Q: What does PET-OMAD-S (machine-learned potential) give for MoWPt$_4$Si$_6$ [Pm] (-1% (001) biaxial strain)?
A: The E$_{strain}$ is 3.536 meV per atom and the average in-plane normal stress (+ tensile, − compressive) is -3.849 GPa.

Task: estimate the MACE-MPA-0 (machine-learned potential) result for Mg$_6$GeO$_8$ [Fm-3m] (remark: without LO-TO splitting).
Answer: top zone-centre optical mode 573 cm-1

Task: estimate the HSE result for Ti4CdSiC2 [P-6m2].
Answer: mean atomic volume 13.7 Å³/atom

Task: estimate the PBEsol+DMFT result for Pd$_3$Sb$_2$Sn$_3$ [R-3m].
Answer: largest long-lived d-shell local moment in the paramagnetic state 0.019 Bohr magnetons, maximum short-time (τ = 0) d-shell moment 0.669 Bohr magnetons and quasiparticle mass enhancement 1/Z 1.012

Q: What does MACE-MPA-0 (machine-learned potential) give for Nb$_4$P$_5$ [I4/m]?
A: The heat of formation is -0.59 eV atom⁻¹.

Q: What does GFN1-xTB (tight binding) give for InGaP2 [P3m1] (-1.5% biaxial strain in the (0001) plane)?
A: The mean atomic volume is 23.6 Å³/atom.

Task: estimate the HSE06+D3(BJ) result for Ti$_2$Cl$_3$Br$_3$ [Amm2].
Answer: calculated band gap 1.52 eV

Task: estimate the rVV10 result for NaLiV$_2$S$_4$ [P-3m1] (remark: without LO-TO splitting).
Answer: top zone-centre optical mode 428 cm-1

Task: estimate the MACE-MPA-0 (machine-learned potential) result for KRbSn$_2$O$_3$ [R-3m].
Answer: mean atomic volume 23.8 Å³/atom

Q: What does SCAN+rVV10 give for MgTa2O6 [P42/mnm] (-4.5% biaxial strain in the (001) plane)?
A: The calculated lowest direct bandgap is 3.662 eV.
As measured, unstrained MgTa2O6 (P42/mnm) has a band gap of 4.28 eV (absorption edge in optical transmission).

Q: What does MACE-MPA-0 (machine-learned potential) give for SrPbMo$_2$O$_8$ [I-4]?
A: The modulus of rigidity (Hill average) is 25.46 GPa, the Young's modulus E in the Hill approximation is 67.87 GPa, the single-crystal elastic constant C11 is 103.5 GPa, the single-crystal elastic constant C12 is 56.84 GPa, the single-crystal elastic constant C13 is 49.11 GPa and the single-crystal elastic constant C33 is 94.02 GPa.

Q: What does GGA-PBEsol give for NaGaBi [C2/m] (strained +2.4% in shear between [100] and [010])?
A: The density of electronic states g(E) within roughly 0.2 eV on either side of the Fermi level is 0.125 states/eV per atom, the E$_{strain}$ is 0.362 meV per atom and the shearing stress is 0.175 GPa.

Q: What does HISS give for TaMo$_2$B$_2$ [P4/mbm] (+1.6% (001) biaxial strain)?
A: The calculated band gap is 0.00 eV.

Task: estimate the BEEF-vdW result for Sr$_2$AuZn [P2$_1$/m] (+1.5% (001) biaxial strain).
Answer: calculated band gap 0.00 eV

Task: estimate the r²SCAN result for TiCo2IrSi5 [P3m1].
Answer: heat of formation -0.52 eV atom⁻¹

Task: estimate the GW (G0W0 from PBE) result for TeAsBr [C2/m] (keeping the TeAsI lattice).
Answer: calculated lowest direct bandgap 1.564 eV

Q: What does r2SCAN+SOC give for TaCo$_4$Al$_5$ [P4/mmm]?
A: The density of electronic states g(E) within roughly 0.2 eV on either side of the Fermi level is 0.404 states/eV per atom.

Q: What does GGA-PBEsol give for gallium(III) sulfide [Cm] (+1.6% [001] uniaxial strain) (remark: doubtful)?
A: The reciprocal of the direction-averaged inverse hole effective mass is 1.044 m_0.

Q: What does HSE give for Ba$_3$MoO$_6$ [C2/m] (strained +2.25% in shear between [100] and [010])?
A: The average nearest-neighbor distance is 2.133 Å, the shortest Mo–neighbor distance in the first coordination shell is 1.916 Å and the longest Mo bond length in the first coordination shell is 1.926 Å.

Q: What does PET-OMat-S (machine-learned potential) give for Fe$_2$Co$_3$Cu$_3$ [P-4m2]?
A: The mean atomic volume is 11.4 Å³/atom.

Q: What does MACE-MPA-0 (machine-learned potential) give for Co$_2$Ag$_3$Cu$_2$ [C2/m]?
A: The bulk modulus K is 107 GPa.

Q: What does N12 give for Na2GaH5 [P4/mmm]?
A: The lowest ω$_{opt}$(Γ) (< 0 if imaginary) is -387.1 cm-1.

Q: What does GGA-PBEsol give for Nb$_7$Ge [I4/mmm] (uniaxial ε_[110] = +3%, ε$_⊥$ = 0)?
A: The density of electronic states g(E) within roughly 0.2 eV on either side of the Fermi level is 1.133 states/eV per atom, the E$_{strain}$ is 10.46 meV per atom and the uniaxial stress (tension positive) is 6.674 GPa.

Q: What does HSE06@PBE give for Ba$_2$HfO$_4$ [I4/mmm] (+1% (110) biaxial strain)?
A: The calculated lowest direct bandgap is 5.151 eV.

Task: estimate the HSE result for Sc$_2$Ir$_2$Al [Immm].
Answer: mean atomic volume 17.6 Å³/atom

Task: estimate the DFT-LDA result for Ti$_3$Te$_4$ [C2/m] (remark: doubtful: it includes the strain energy of another functional's geometry).
Answer: heat of formation -0.75 eV atom⁻¹

Task: estimate the SG4 result for ScIn$_3$N$_4$ [P-43m].
Answer: modulus of rigidity (Hill average) 45.99 GPa, Young's modulus E in the Hill approximation 124.3 GPa, single-crystal elastic constant C11 172.0 GPa, single-crystal elastic constant C12 122.6 GPa and single-crystal elastic constant C44 69.67 GPa

Q: What does HSE06+D3 give for carbon tetraiodide [Cmc2$_1$]?
A: The calculated lowest direct bandgap is 2.632 eV.

Q: What does GGA-PBEsol give for Ga$_2$NAs [R3m]?
A: The calculated band gap is 0.00 eV.

Q: What does GGA-PBEsol give for Ti$_{12}$FeCo$_3$ [C2/m]?
A: The mean atomic volume is 14.3 Å³/atom.

Task: estimate the MACE-MPA-0 (machine-learned potential) result for SrCu$_2$O$_2$ [I4$_1$/amd] (biaxially strained by +2% in the (100) plane, cell otherwise fixed).
Answer: E$_{strain}$ 7.267 meV per atom and average in-plane normal stress (+ tensile, − compressive) 3.596 GPa

Task: estimate the DFT-LDA result for CaC$_2$N$_2$S$_2$ [C2/c] (remark: doubtful).
Answer: electron effective mass 1.35 m_0